DFT results

compound; space group; method; result; observed
tetragonal Mn2Ca3O7; I4/mmm; GW (G₀W₀@r2SCAN); calculated band gap 2.90 eV; Mn2Ca3O7 (Cmc21): band gap 1.29 eV (polycrystal, 295 K, diffuse reflectance)
monoclinic RhYLa2O6; P21/c; r2SCAN; "slope of Eg versus pressure 14.5 meV/GPa; calculated bandgap volume deformation potential αV -2.45 eV; calculated aV (lowest direct gap) -2.91 eV; bulk modulus 169 GPa"; -